Simulation summary

cesium zinc oxide Cs$_{2}$Zn$_{2}$O$_{3}$ (space group C2/m) / hybrid DFT (HSE06) / theoretical direct band gap 3.34 eV
Au<sub>2</sub>BaSi<sub>4</sub>Th<sub>2</sub> (space group P-6m2, hexagonal), (0001) facet / DFT (PBE) / WF 1.62 eV
spinel Al$_{5}$CuS$_{8}$ / r2SCAN+rVV10 / net spin moment 0.00 μ_B/atom
calcium cadmium silicide CaCdSi (space group P6$_{3}$/mmc) / DFT (PBEsol) / V/N 22.4 Å³/atom
LaTeI (space group P2$_{1}$/c) / DFT (r2SCAN) / net spin moment 0.00 μ_B/atom
TlOF (space group Pbcm) / r2SCAN+rVV10 / D$_{calc}$ 9.66 g/cc / E$_{coh}$ per atom 3.44 eV per atom / total density of states (TDOS) at E$_{F}$ 0.02 per eV per atom [observed: TlOF (cubic, I213): density = 9.9 g/cm³]
tantalum-doped WS$_{2}$ containing 20 mol% MoS$_{2}$, with a dopant concentration of 10^20.7 cm⁻³, after growth in 10^0 bar of hydrogen at 1100 °C and anion share 0.75 / VASP (PBEsol) (remark: hydrogen from H2 or its compound with the anion, whichever gives it the lower chemical potential) / base-10 logarithm of the hole concentration per cm³ 20.70 / chemical potential excess over saturation -0.239 eV
barium yttrium copper telluride BaYCuTe$_{3}$ (space group Cmcm) / hybrid DFT (HSE06) / theoretical band gap 1.16 eV
PdAgAu (space group Imm2) / DFT (r2SCAN) / ΔH$_{f}$ -0.11 eV per atom
VCu$_{2}$Ga$_{5}$ intermetallic (space group I4/mmm) / DFT (r2SCAN) / V/N 14.2 Å³/atom
strontium cadmium tin sulfide SrCdSnS$_{4}$ (space group I$\bar{4}$) / DFT (r2SCAN) / net spin moment 0.00 μ_B/atom
melilite-type ZnBa$_{2}$Ge$_{2}$OS$_{6}$ / DFT (r2SCAN) / ΔH$_{f}$ -1.47 eV per atom
GaTeI (space group Pmn2$_{1}$) / hybrid DFT (HSE06) / theoretical direct band gap 2.39 eV
Li$_{2}$Ac$_{3}$Rh$_{7}$ intermetallic (space group P6$_{3}$/mmc), (10$\bar{1}$0) surface / DFT (r2SCAN) / γ$_{surf}$ 1.24 J m-2
Si: silicon with 1 F and 2 Si added, structure 17980e / DFT (r2SCAN) / energy change from the start -0.08 eV
Ta$_{2}$Os intermetallic (space group I4/mmm) / DFT (r2SCAN) / D$_{calc}$ 18.41 g/cc / E$_{hull}$ (compound itself excluded from the hull) 24 meV atom⁻¹ / E$_{coh}$ per atom 8.36 eV per atom / total density of states (TDOS) at E$_{F}$ 0.58 per eV per atom
calcium rhodium oxide CaRh$_{2}$O$_{4}$ (space group P2$_{1}$/m) / DFT (r2SCAN) / V/N 12.5 Å³/atom [observed: CaRh2O4 (Pnma): volume = 10.48 Å³/atom (diffraction)]
Li5TeI3 (space group P-3m1) / r2SCAN+rVV10 / net spin moment 0.00 μ_B/atom
CuI, doped with 10^15 cm⁻³ Zn and 10^19.5 cm⁻³ Ag, grown at 300 °C with anion share 0.85 / VASP (PBEsol with hybrid band edges) / base-10 logarithm of the hole concentration per cm³ 19.14 / acceptor level above the valence band maximum 0.150 eV / common logarithm of the compensating charge per cubic centimetre 17.58
Ta Σ5(210) with Be / VASP (PBEsol) / grain boundary formation energy 0.307 J m-2 / segregation energy of the least strongly bound solute atom -1.89 eV / GB expansion 0.524 Å
beryllium-doped AlAs containing 40 mol% GaAs, with a dopant concentration of 10^19.3 cm⁻³, after growth in 10^−1 bar of hydrogen at 900 °C and anion share 0.66 followed by annealing at 450 °C / our DFT code (r2SCAN) / base-10 logarithm of the hole concentration per cm³ 19.30 / chemical potential excess over saturation -0.522 eV
LiY$_{2}$Ru intermetallic (space group Fm$\bar{3}$m), (110) surface / r2SCAN+rVV10 / γ$_{surf}$ 1.41 J m-2
sodium scandium sulfide NaScS$_{2}$ (space group R$\bar{3}$m), (10$\bar{1}$7) surface / DFT (r2SCAN) / γ$_{surf}$ 0.56 J m-2
WHoO$_{4}$Cl (space group C2/m) / DFT (r2SCAN) / energy of the self-trapped electron level below the conduction band edge 2.12 eV / electron self-trapping energy 0.76 eV / W-centered electron polaron level depth 2.12 eV